Simulation summary

Ni3 P2 (I4/mmm), nonmagnetic calculation
functional: r2SCAN+rVV10
ρ: 6.04 g/cc
cohesive energy (E_coh): 4.84 eV atom⁻¹
total density of states (TDOS) at EF: 0.624 per eV per atom

Ba1 K3 Nb4 O12 (Im-3m), (100)-oriented surface
functional: r2SCAN
surface energy σ: 1.01 J/m2

beryllium silicate (I-4)
functional: r2SCAN
G-modulus: 106 GPa
modulus of elasticity: 260 GPa
expt.: Be2SiO4 (R-3): shear modulus = 98.9 GPa (isotropic average of measured elastic constants)

triclinic rubidium niobate
functional: r2SCAN
calculated VBM–CBM gap: 4.00 eV

Al3 H4 Ni1 O8 (Pmn21)
functional: r2SCAN+U
site magnetic moment (max.): 0.99 μ_B
saturation magnetisation μ_0M_s: 0.10 T
FM stabilisation energy against the most favourable competing order: 2 meV per magnetic atom

C2 Nb1 V1 (R-3m)
functional: derived from VASP (r2SCAN) and from the RPA on formation and cohesion (on r2SCAN's orbitals)
absolute deviation of the functional's formation energy E_f from the RPA value: 0.01 eV atom⁻¹

Nb1 O3 Y1 (I4/mmm)
functional: r2SCAN
site magnetic moment (max.): 0.45 μ_B
saturation magnetisation μ_0M_s: 0.00 T
magnitude of the spin polarization at the Fermi level: 100 %
FM stabilisation energy against the most favourable competing order: -23 meV per magnetic atom

S4 Sc2 Zn1 (Pnma)
functional: r2SCAN
volume: 20.7 Å^3/atom

KNa2NiO2 (I4/mmm)
functional: r2SCAN
formation energy per atom: -1.22 eV atom⁻¹

Fe1 Ni2 Re1 (Pmma)
functional: r2SCAN
ρ: 12.65 g/cc
signed distance to the hull of all other phases (positive above): 96 meV atom⁻¹
cohesive energy (E_coh): 5.40 eV atom⁻¹
total density of states (TDOS) at EF: 0.55 per eV per atom

F8 H2 Mo1 (P21)
functional: HSE06
calculated min. direct gap: 5.43 eV

Ba2 Mo1 O4 (Immm)
functional: r2SCAN+U
ρ: 6.52 g/cc
signed distance to the hull of all other phases (positive above): 14 meV atom⁻¹
total density of states (TDOS) at EF: 0.11 per eV per atom